DFT results

According to MACE-MPA-0 (machine-learned potential), ordered SrHf₀.₅Zr₀.₅O₃ [#25] has a minimum optical phonon frequency ω_min at the Γ point (imaginary modes negative) of 44.58 cm⁻¹.

At the r²SCAN level, PbGe [#186] shows a mean atomic volume of 31.8 Å³ per atom.

At the GGA-PBEsol level, PdAuAg₂ [#25] shows a longest Au–X distance (X = first-shell neighbor) of 2.860 Å.

According to GGA-PBE, Fe₂PtNi [#10] has an electronic density of states near the Fermi level (within about 0.2 eV) of 0.881 states/eV per atom, an average electron speed at the Fermi level of 3.138 10⁵ m/s, a spin polarization around the Fermi energy of -59.63 % and a maximum site-projected spin moment of 2.867 μB.

When unstrained SnS2 (CdI2 type, P-3m1) is measured, the smallest direct gap is 2.88 eV (single crystal, forbidden direct transitions, optical absorption). At the GW (G0W0 from PBE) level, 2H-SnS₂ (under uniaxial strain of -2% in the [112̄0] direction) shows a calculated Eg^dir of 2.564 eV.

According to GGA-PBEsol, GeSi₂O₆ [#21] (under uniaxial strain of +1% in the [010] direction) has an elastic strain energy of 0.279 meV per atom and a uniaxial stress (tension positive) of 0.843 GPa.

At the r²SCAN level, ordered Hf₀.₂₅Ti₀.₇₅O₂ [#111] shows a mean atomic volume of 10.1 Å³ per atom.

At the r²SCAN level, Mn₂FeNi [#10] shows an electronic density of states near the Fermi level (within about 0.2 eV) of 0.778 states/eV per atom, an average electron speed at the Fermi level of 3.251 10⁵ m/s, a spin polarization around the Fermi energy of -57.95 % and a maximum site-projected spin moment of 3.656 μB.

In the lab, CuInSe2 (I-42d) shows a volume of 24.30 Å³/atom (293 K, diffraction). According to WC, CuAu-ordered CuInSe₂ has a mean atomic volume of 24.2 Å³ per atom.

According to PBE+D3(BJ), ZrSn3S4Se4 [P3m1] has a cell parameter a of 3.736 Å, a lattice parameter c of 23.63 Å, a density of 5.183 g/cm³ and an average nearest-neighbor distance ⟨dNN⟩ of 2.637 Å.

At the MACE-MPA-0 (machine-learned potential) level, Cd2SSe [P-4m2] shows a mean atomic volume of 28.2 Å³ per atom.

Measurements on Fe3Pt (Pm-3m) at ambient pressure find a volume of 12.97 Å³/atom (diffraction). According to MACE-MPA-0 (machine-learned potential), L12-ordered Fe₃Pt (pressurized to 6 GPa) has a mean atomic volume of 12.6 Å³ per atom.

According to SevenNet-0 (machine-learned potential), LuSH [P4/nmm] has a mean atomic volume of 14.4 Å³ per atom.

Experimentally, BaTiO3 (Pm-3m) has a band gap of 3.41 eV (thermal gap from high-temperature equilibrium conductivity (above 600 C), conductivity minimum vs PO2). According to HSE, cubic BaTiO₃ [#221] (relaxed from Pm-3m) has a calculated electronic band gap of 3.04 eV.

At the GFN1-xTB (tight binding) level, Ga3Al3P5As [P3m1] shows a mean atomic volume of 22.0 Å³ per atom.

At the PET-OMAD-S (machine-learned potential) level, BiNb2SbS4 [P-3m1] shows a mean atomic volume of 20.8 Å³ per atom.

According to PBE+D3(BJ), ordered WSe₁.₂₅Te₀.₇₅ [#8] (under uniaxial strain of +0.75% in the [001] direction) has a direction-averaged hole mass mh (harmonic mean) of 0.997 m0, an elastic strain energy of 0.624 meV per atom and a uniaxial stress (tension positive) of 1.225 GPa.

According to PBEsol+D3(BJ), BaBiS₂F [#129] has a direction-averaged hole mass mh (harmonic mean) of 0.703 m0.

At the HSE level, ordered Cs₁.₅Rb₀.₅PtCl₆ [#115] ([001]–[100] shear strain: +2.25%) shows a calculated Eg^dir of 3.424 eV.

At the HSE06@PBE level, a two-dimensional crystal of AlCl₃ (biaxially strained in plane by +3%) shows an electron affinity (EA) of 2.44 eV.

When Hf3Ni2Si3 (Cmcm) is measured, the volume is 15.35 Å³/atom (diffraction). At the r²SCAN level, Hf3Ni2Si3 [Cmcm] shows a mean atomic volume of 15.0 Å³ per atom.

According to PBE+U, Li₂Ni₂SnO₆ [#64] has a net magnetization of 0.18 μ_B/atom.

According to rev-vdW-DF2, YAlBN3 [P3m1] has a calculated Eg^dir of 0.971 eV.

At the PET-OMAD-S (machine-learned potential) level, Ti₂N₂O [#9] shows a mean atomic volume of 10.2 Å³ per atom.

According to GGA-PBEsol, Ga₃N₂P [#156] has an electronic density of states near the Fermi level (within about 0.4 eV) of 0.066 states/eV per atom.

At the SevenNet-l3i5 (machine-learned potential) level, Mg₂HgO₃ [#71] shows a formation energy per atom of -1.72 eV/atom.

At the HSE06@PBE level, Na₂OsO₄ [#189] shows a calculated electronic band gap of 1.61 eV.

According to GGA-PBE, FeNi₃Si₂ [#164] (pressurized to 3 GPa) has a cell parameter a of 3.878 Å, a lattice parameter c of 4.973 Å, a density of 7.385 g/cm³, an average nearest-neighbor distance ⟨dNN⟩ of 2.330 Å, a distance from nickel to the closest atom in its first coordination shell of 2.251 Å and a longest Ni–X distance (X = first-shell neighbor) of 2.626 Å.

Experiment gives MnSO4 (Cmcm) at ambient pressure a volume of 12.09 Å³/atom (diffraction). At the MACE-MPA-0 (machine-learned potential) level, MnSO₄ [#216] (pressurized to 1.5 GPa) shows a mean atomic volume of 22.0 Å³ per atom.

At the revPBE level, OsAgS3 [R3c] (+2% biaxial strain in the (0001) plane, other dimensions held) shows an electronic density of states near the Fermi level (within about 0.2 eV) of 0.745 states/eV per atom.

According to GGA-PBE, WAl₃N₄ [#187] has a mean atomic volume of 9.2 Å³ per atom.

At the r²SCAN level, a two-dimensional crystal of CaH₂O₂ (same cell size and shape as CdH₂O₂) shows an electron affinity (EA) of 0.71 eV.